DFT results

| crystal | symmetry | system | theory | result | experiment |
|---|---|---|---|---|---|
| LiH | Fm-3m | - | r²SCAN0 | static dielectric constant ε<sub>0</sub> 13.0 | static permittivity = 12.9 (table mostly at 300 K) |
| TaCl<sub>4</sub> | C2/m | - | BEEF-vdW | formation enthalpy -1.44 eV/atom | formation enthalpy = -705 kJ/mol (monoclinic, 298 K) |
| CsSbS<sub>2</sub> | P2<sub>1</sub>/c | - | r²SCANh | formation enthalpy -0.88 eV/atom | - |
| Na<sub>3</sub>Li(SO<sub>4</sub>)<sub>2</sub>·6H<sub>2</sub>O | R3c | - | rev-vdW-DF2 | elastic modulus C<sub>33</sub> 56.8 GPa; elastic modulus C<sub>44</sub> 14.6 GPa; elastic modulus C<sub>66</sub> 17.1 GPa | - |
| Ta3N5 | Cmcm | - | r²SCAN+D4 | V/N 12.7 Å³/atom | volume = 12.73 Å³/atom (diffraction) |
| cubic BaTiO<sub>3</sub> | - | - | HSE06+D3 | formation enthalpy -3.35 eV/atom | BaTiO3 (P4mm): formation enthalpy = -394.8 kcal/mol |
| rock salt PbSe | - | - | PBE | lattice parameter a 6.215 Å | a = 6.15 Å (300 K) |
| HgCl<sub>2</sub> | Pnma | on the r2SCAN+rVV10 structure | G0W0@r²SCAN | theoretical minimum direct energy gap 5.22 eV | band gap = 4.4 eV |